| compound | symmetry | theory | bulk modulus B [GPa] | observed |
|---|---|---|---|---|
| CsScBrCl2 | P4/mmm | DFT (PBEsol) | 37 | - |
| fcc Co | - | r2SCAN meta-GGA | 216 | bulk modulus 182 GPa (300 K) |
| SiGe7 | P-43m | DFT (PBE) | 62 | - |
| orthorhombic AlAs₃GaIn₂Sb | Pmm2 | PET-OMat-S (machine-learned potential) | 51 | - |
| TaNbO3 | Cm | PET-MAD-S 1.6 (machine-learned potential) | 190 | - |
| ScInAlN3 | Cc | PET-OMAD-S (machine-learned potential) | 154 | - |
| rhombohedral Pd₄S₇Se | R3 | PET-OMAD-S (machine-learned potential) | 102 | - |
| tetragonal CGe₂Si₅ | P4̄2m | DFT (PBEsol) | 104 | - |
| D019 Mg₃Sn | - | DFT (PBEsol) | 44 | - |
| trigonal AsIn₃P₂ | P3̄m1 | DFT (PBEsol) | 81 | - |
| B2 AuMg | - | r2SCAN meta-GGA | 93 | - |
| rhombohedral Ge₃Si₃Sn₂ | R3m | PET-OMat-S (machine-learned potential) | 57 | - |
| face-centered cubic Au | - | MACE-MPA-0 (machine-learned potential) | 135 | bulk modulus 180 GPa (fcc) |
| BaRh2AsP | I4mm | PET-MAD-S 1.6 (machine-learned potential) | 75 | - |
| monoclinic O₃SnZn | C2/m | SevenNet-0+D3(BJ) (machine-learned potential) | 108 | - |
| orthorhombic AlIn₂N₄Y | Cmmm | PET-OMat-S (machine-learned potential) | 171 | - |
| orthorhombic CrO₄Ta | Cmmm | PET-OMat-S (machine-learned potential) | 205 | CrO4Ta (alloy, P42/mnm): bulk modulus 181 GPa |
| YSc5N6 | P2/m | PET-MAD-S 1.6 (machine-learned potential) | 183 | - |
| monoclinic GaN₄ScY₂ | Pm | DFT (PBEsol) | 124 | - |
| tetragonal SiSn₃ | P4̄m2 | SevenNet-l3i5 (machine-learned potential) | 43 | - |
| triclinic S₅Se | P1 | PBE+D3(BJ) | 17 | - |
| Na4Cl3F | Pm-3m | MACE-MPA-0 (machine-learned potential) | 24 | - |
| Sb2SeTe2 | Cm | PET-MAD-S 1.6+D3(BJ) (machine-learned potential) | 29 | Sb2SeTe2 (R-3m): bulk modulus 44 GPa (powder, high-pressure X-ray diffraction) |
| cubic SrTiO3 | Pm-3m | DFT (PBEsol) | 186 | bulk modulus 176 GPa (298 K, isothermal) |